First-principles data

Cs2Hf(BO3)2 in R-3m by r2SCAN+rVV10 => ΔE_f -2.9 eV/atom
RbAlBr4 in I41/a by r2SCAN => ρ 3.28 g/cm³, signed distance to the hull of all other phases (positive above) 18 meV atom⁻¹, cohesive energy of the solid 3.21 eV/atom
BaB2C6 in Cccm by r2SCAN => total magnetic moment per atom 0.0 μB/atom
LiRhAs in Pnma by r2SCAN => mean atomic volume 15 Å3/atom
AgTi4S8 in P2/m by r2SCAN+rVV10 => ρ 3.74 g/cm³, signed distance to the hull of all other phases (positive above) 4 meV atom⁻¹, cohesive energy of the solid 5.04 eV/atom, density of states at the Fermi level 0.42 per eV per atom
MgRh2Ge in Fm-3m by r2SCAN => ρ 9.07 g/cm³, cohesive energy of the solid 4.76 eV/atom, density of states at the Fermi level 0.273 per eV per atom
YRh2B2C in I4/mmm by anisotropic Eliashberg theory in PBEsol => critical temperature within the anisotropic Migdal–Eliashberg formalism 0.3 K
SrAgH3 in Pm-3m by isotropic Eliashberg theory in PBEsol => isotropic Eliashberg T_c 0.0 K
Ni2BeSi in Fm-3m, element: Ni by r2SCAN, harmonic => r2SCAN frequency of the lowest optical mode at Γ (negative values denote imaginary frequencies) 204 cm-1, highest zone-centre mode frequency from r²SCAN, neglecting LO–TO splitting 411 cm-1, lowest r2SCAN phonon frequency at zone-boundary points q = G/2 (negative if imaginary) 109 cm-1, wavenumber of the largest imaginary mode at the r²SCAN level (written as negative, 0 if absent) 0 cm-1, maximum phonon frequency (r2SCAN) 433 cm-1, r²SCAN mean phonon frequency 275 cm-1
Li3Al2Nb3O12 in R-3 by at 0 K, the Pockels tensor => max. clamped EO coefficient r_ij 0.00 pm/V, highest ratio of constant-strain n³r to relative permittivity along the field 0.00 pm/V, clamped n³r along the optimal direction 0.0 pm/V
AgNO3 in R3c by a fit to the RPA's screening (on r2SCAN's bands) => range-separation parameter 1.42 Å⁻¹
MgIrSb in F-43m by r2SCAN => resistivity ρ at 300 K 15 μΩ-cm
KN3 in R-3m by r2SCAN => electronic part of the relative permittivity (ε_el) 2.18 [experiment: KN3 (I4/mcm): electronic permittivity 2.3]
Pb2PoTe in P4/mmm by derived from perturbation theory for the dielectric response (r2SCAN) => maximum refractive index n over all polarization directions 5.39, mean Born dynamical charge on Pb 6.21 e
Th2PPo in R-3m by r2SCAN => resistivity ρ at 300 K 34 μΩ-cm
NaTlBi2Se4 in R-3m by HSE06 => theoretical energy gap 1.0 eV
Li2CoF5 in C2/m by r2SCAN+U => maximum on-site magnetic moment 3.11 μ_B, J_s 0.00 T, min(E_non-FM) − E_FM -2 meV per magnetic atom
KCuH2 in I4/mcm by r2SCAN => total magnetic moment per atom 0.0 μB/atom
Rb3Ca2Cl7 in I4/mmm by HSE06 => theoretical energy gap 6.3 eV
HfBCl in Cmcm by r2SCAN+rVV10 => ΔE_f -1.3 eV/atom
Pr4As3 in I-43d by r2SCAN => ρ 6.95 g/cm³, signed distance to the hull of all other phases (positive above) 48 meV atom⁻¹, density of states at the Fermi level 0.99 per eV per atom [experiment: density 7.196 g/cm³ (anti-Th3P4 type, X-ray diffraction)]
beta-PbO2 by r2SCAN => mean atomic volume 14 Å3/atom [experiment: volume 13.88 Å³/atom (diffraction)]
K3Sc2V3O12 in C2/c by HSE06 => theoretical energy gap 5.0 eV
KY2CuS4 in Cmcm by r2SCAN => clamped-ion permittivity ε_∞ computed with the r2SCAN functional 5.83
Sr3O(O2)2 in Imm2 by r2SCAN => theoretical smallest direct band-gap energy E_g,dir 4.04 eV
MgAg4 in I4/m by PBEsol => resistivity of a square wire of width 8 nm at 300 K 12.9 μΩ-cm
alpha-BaCr2O7 by r2SCAN (remark: without LO-TO splitting) => maximum zone-center phonon frequency (no LO-TO splitting) 1048 cm-1
Hg2CdI6 in C222 by rev-vdW-DF2 => theoretical energy gap 1.2 eV
CsMn4As3 in P4/mmm by r2SCAN+rVV10 => total magnetic moment per atom 0.0 μB/atom
Lu4C3 in I-43d by HSE06 => ΔE_f -0.4 eV/atom
Ra2SrCl6 in P-3m1 by r2SCAN+rVV10 (remark: without LO-TO splitting) => maximum zone-center phonon frequency (no LO-TO splitting) 196 cm-1
Ra2SrBr6 in I4/mmm by r2SCAN+rVV10 => total (electronic + ionic) dielectric constant 7